Simulation summary

| Formula | Symmetry | System | Functional | Theoretical bandgap [eV] | measured |
|---|---|---|---|---|---|
| Ge2Si | P3m1, #156 | [11-20] axis strained by +1.5%, remaining dimensions unchanged | GFN1-xTB (tight binding) | 0.17 | - |
| Rb6SbPTe8 | Amm2 | - | HSE | 1.18 | - |
| C40 chromium disilicide | - | - | GW (G0W0@PBE) | 0.45 | band gap 0.35 eV |
| SnSi4Ge5 | I-4m2, #119 | -1.2% isotropic strain within the (001) plane | GGA-PBE | 0.31 | - |